Simulation summary

Compound; Space group; Case; experiment; Theory; V/N [A^3/atom]
tetragonal ScTiCu3; I4mm, No. 107; -; -; r²SCAN; 15
YNiO3; P21/c; -; -; r2SCAN+U; 11
delta-HfN; -; -; volume 11.53 Å³/atom (diffraction); r²SCAN; 12
Ag3TaTe4; P-43m; -; -; r²SCAN; 34
orthorhombic Na2N; Imm2, No. 44; treated as non-magnetic; -; rev-vdW-DF2; 25
Ta3Os; P4/mmm; -; -; r²SCAN; 17
orthorhombic Na2Si2S5; Cmcm, No. 63; -; volume 23.18 Å³/atom (diffraction); r2SCAN+rVV10; 23
orthorhombic Sr6Bi3O; Cmc21, No. 36; -; -; r2SCAN+rVV10; 39
orthorhombic ordered Mg0.5Cd0.5Sb2; F222, No. 22; -; -; r2SCAN+rVV10; 31
RhAsSe; P213; -; -; r2SCAN+D4; 18
Rb3Au2Br; I4/mmm; -; -; r²SCAN; 42
monoclinic ordered Cd0.375Zn0.625Br2; P21/m, No. 11; -; -; r2SCAN+rVV10; 30
hexagonal Pd3Pb2Sb; P63/mmc, No. 194; -; -; GGA-PBEsol; 21
Zn2WMo2O8; Cmc21; -; -; HSE; 11
NiAl2O4; Imma; -; -; r2SCAN+U; 9
tetragonal ZrNbN; P4/nmm, No. 129; -; -; r²SCAN; 14